DFT results

Cu by GFN1-xTB (tight binding) → shear modulus (Hill average) 20.18 GPa, Young's modulus (Hill average) 55.37 GPa, elastic constant C11 88.49 GPa, elastic constant C12 64.01 GPa, elastic constant C44 28.20 GPa, Poisson's ratio (Hill average) 0.372 [observed: shear modulus 48 GPa (bulk), Young's modulus 120 GPa (hard drawn), C11 168 GPa (fcc, single crystal), C12 122 GPa (cubic, single crystal, 298 K, adiabatic), C44 75.7 GPa (fcc), Poisson's ratio 0.346]
Pb₂SnNb₃O₉ (space group P4/mmm, no. 123) by SevenNet-l3i5 (machine-learned potential) → shear modulus (Hill average) 55.82 GPa, Young's modulus (Hill average) 150.8 GPa, elastic constant C11 304.8 GPa, elastic constant C12 101.5 GPa, elastic constant C13 101.1 GPa, elastic constant C33 303.6 GPa